{"compound": "orthorhombic-I HfO2", "space_group": "Pbca", "method": "HSE06@PBE", "theoretical smallest direct gap [eV]": 5.853, "observed": "HfO2 (monoclinic, P21/c): smallest direct gap = 5.61 eV (powder, 300 K, diffuse reflectance)"}